First-principles data

PBEsol predicts that the (11$\bar{2}$0) face of rhombohedral Ge1 Mg4 Si1 in R$\bar{3}$m (9.0 Å film) has a mean nearest-neighbor separation of 2.700 Å, a vertical distance between the film's topmost and bottommost nuclei of 6.848 Å and a shortest interatomic distance of 2.668 Å. PBEsol predicts that the (10$\bar{1}$0) face of hexagonal cobalt monoaluminide in P6$_3$/mmc (9.3 Å film) (remark: doubtful: the cells may differ in a second way, such as a distortion that only some of them made, so their differences needn't come from the stated change) has a mean nearest-neighbor separation of 2.409 Å, a vertical distance between the film's topmost and bottommost nuclei of 7.538 Å and a shortest interatomic distance of 2.364 Å. When Si3N4 (phase not stated) is measured, the mean surface energy is 1.8 J/m² (clean powder surface). PBE predicts that the (0001) face of β-trisilicon tetranitride (7.3 Å film) (remark: doubtful: it includes the strain energy of another functional's geometry) has a surface energy σ of 2.7 J/m^2. r²SCAN gives monoclinic Al4 As3 In2 P2 Sb1 in Cm an average distance d$_{avg}$ from In to the 4 nearest atoms of 2.604 Å and an average distance d$_{avg}$ from Al to the 4 nearest atoms of 2.489 Å. PBEsol gives a (10-10) film of AlN (about 8 Å thick) an EA of 3.1 eV. PBEsol gives $\mathrm{V_{Ni}}^{0}$ in hexagonal In9 K1 Ni2 in P6/mmm (24-atom cell) an average outward movement of the atoms coordinating the defect site of -0.167 Å and a greatest distance moved by any host atom of 0.167 Å. RPBE+U predicts that tetragonal Hf2 N5 Ti3 in I4/mmm has a density of states within about 0.4 eV of the Fermi energy of 0.372 states/eV per atom. PBEsol predicts that $\mathrm{Mo_{Nb}}$ in hexagonal C2 Nb1 Ta1 in P$\bar{6}$m2 (1 in 8) has a ΔE$_{sub}$ of 1.0 eV. r²SCAN gives the (0 1 0) face of monoclinic Al3 As3 Ga1 P1 in Cm (10.0 Å film) an EA of 4.4 eV. PBE predicts that $\mathrm{Ta_{W}}$ (site 1 of 3) in tetragonal Mo1 O12 W3 in P4 (1 in 6) (remark: doubtful) has a net μ$_{spin}$ per cell of 0.000 μB and a max. atomic spin moment m$_s$ of 0.000 μB. PBE+D3(BJ) gives $\mathrm{v_{Mo}}^{0}$ (site 2 of 2) in orthorhombic Mo2 S8 V1 W1 in Pmm2 (24-atom cell) a density of states within about 0.4 eV of the Fermi energy of 0.605 states/eV per atom, a net μ$_{spin}$ per cell of 0.055 μB and a max. atomic spin moment m$_s$ of 0.006 μB. Experiment gives CuCl2 (C2/m) an ordered moment of 0.5 μB (monoclinic layered, for Cu, 2 K, neutron powder diffraction). LDA (VWN) predicts that tolbachite (copper dichloride) has a max. atomic spin moment m$_s$ of 0.041 μB. PBEsol+D3(BJ) predicts that $\mathrm{V_{As}}^{0}$ (site 2 of 2) in monoclinic As2 Ga5 P3 in Cm (30-atom cell, from the pure elements) (remark: doubtful: it includes the strain energy of another functional's geometry) has a formation energy of 2.9 eV. PBEsol gives monoclinic C8 Hf7 Zr1 in C2/m (remark: doubtful: it includes the strain energy of another functional's geometry) an E$_{form}$ of -1.0 eV atom⁻¹. PBEsol gives $\mathrm{V_{Fe}}^{0}$ in rhombohedral Fe1 O3 P1 in R3m (40-atom cell) an average outward movement of the atoms coordinating the defect site of 0.108 Å and a greatest distance moved by any host atom of 1.044 Å. rVV10 predicts that a sheet of SnSb2Te4 in R-3m (1 layer) has an ionization potential (IP) of 5.1 eV. SevenNet-0 (machine-learned potential) gives SnSiO4 in I41/amd an arithmetic mean of the Voigt and Reuss shear moduli of 88.96 GPa, a Young's modulus E in the Hill approximation of 231.5 GPa, an elastic constant C$_{11}$ of 337.0 GPa, an elastic constant C$_{12}$ of 62.71 GPa, an elastic constant C$_{13}$ of 140.8 GPa and an elastic constant C$_{33}$ of 419.6 GPa. LDA gives Bi substituting for Si (site 1 of 2) in Ta6Ni16Si7 in Fm-3m (1 in 7) (remark: doubtful: it includes the strain energy of another functional's geometry) a ΔE$_{sub}$ of 4.9 eV. r²SCAN gives a free-standing 2D crystal of monoclinic Hf1 Te6 V1 Zr1 in Cm (1 layer) a computed E$_{gap}$ of 0.0 eV. rVV10 predicts that a free-standing 2D crystal of monoclinic Mo1 O8 V2 in Cm (2 layers) has an electron effective mass of 1.06 mₑ. r²SCAN predicts that orthorhombic Ge2 Pb1 Sn1 in Pmm2 has a density of states within about 0.4 eV of the Fermi energy of 0.168 states/eV per atom. r²SCAN predicts that the (1 0 0) face of orthorhombic C1 Ge4 Si5 in Imm2 (7.5 Å film) has an ionization potential (IP) of 4.9 eV. r²SCAN predicts that hexagonal Al5 Mo1 in P6$_3$22 has a density of states within about 0.4 eV of the Fermi energy of 0.183 states/eV per atom. Measurements on Fe (phase not stated) find a mean surface energy of 1.95 J/m² (crystal-vapour). SevenNet-l3i5 (machine-learned potential) gives the (0001) face of ε-elemental iron (3.8 Å film) a surface energy σ of 1.4 J/m^2. r²SCAN predicts that Hf2GeSiO8 in C2/m has a lattice parameter a of 9.145 Å, a lattice parameter b of 5.995 Å, a lattice constant c of 4.588 Å, a theoretical density of 7.735 g cm⁻³, a mean nearest-neighbor separation of 1.865 Å and a lattice angle β of the conventional cell of 91.31 deg. PBEsol+D3(BJ) predicts that $\mathrm{V_{Sb}}^{0}$ in tetragonal double perovskite Sr$_2$GaSbO$_6$ (40-atom cell) has a net μ$_{spin}$ per cell of 5 μB and a max. atomic spin moment m$_s$ of 0.613 μB. PBE predicts that a free-standing 2D crystal of monoclinic Cr1 Nb1 S2 Se2 in P2/m (1 layer) has a work function of 5.4 eV. LDA gives the (11-20) surface of GaBAsSb in R3m (3.8 Å film) a computed E$_{gap}$ of 1.1 eV. PBEsol predicts that orthorhombic As2 Ba2 Li1 Pt1 in Amm2 has a lattice parameter a of 9.173 Å, a lattice parameter b of 4.385 Å, a lattice constant c of 7.584 Å, a theoretical density of 6.821 g cm⁻³, a mean nearest-neighbor separation of 2.820 Å and an average distance d$_{avg}$ from Li to the 3 nearest atoms of 2.530 Å. Experiment gives MgO (Fm-3m) a band gap of 7.7 eV (approximate). HSE06@PBE gives rock-salt magnesium monoxide a computed min. direct gap of 6.178 eV. PBEsol+SOC predicts that Se in Pbam has a density of states within about 0.4 eV of the Fermi energy of 0.499 states/eV per atom. PBEsol gives the (11$\bar{2}$0) face of trigonal Al2 Ga1 In1 P4 in P3m1 (7.8 Å film) an EA of 3.9 eV.